First-principles data

HSE predicts that LiNaRb2Br4 (space group No. 99) has an atomic volume of 34.7 Å³/atom.
HSE12s predicts that CoAg2Cu (space group P4/mmm) (remark: doubtful) has a lowest q = 0 optical phonon frequency ν_opt (minus sign if imaginary) of 82.23 cm-1.
GGA-PBEsol predicts that InNi3 (space group No. 221) (-1.2% axial strain in the [001] direction) has a total magnetic moment per atom of 0.17 μB per atom.
LAK gives RbAg3S2 (space group No. 115) (external pressure of 0.5 GPa) an atomic volume of 25.0 Å³/atom. Experiment gives RbAg3S2 (C2/m) at ambient pressure a volume of 23.08 Å³/atom (diffraction).
r2SCAN+SOC gives InZnAgPd (space group No. 216) an atomic volume of 16.6 Å³/atom.
MVS predicts that ThLi2K2O4 (space group No. 12) (-2.25% biaxial strain parallel to (001)) has a computed energy gap of 4.47 eV.
WC predicts that NiFe2W (space group No. 123) (external pressure of 7.5 GPa) has a density of states within about 0.2 eV of the Fermi energy of 0.792 states/eV per atom, an average electron speed at the Fermi level of 2.734 10⁵ m/s, a spin polarisation in the vicinity of the Fermi level of -35.53 % and a largest single-site spin moment (m_max) of 1.032 μB.
r²SCAN gives In4PSb3 (space group No. 160) (in the unit cell of Ga4PSb3) a lowest q = 0 optical phonon frequency ν_opt (minus sign if imaginary) of -25.34 cm-1.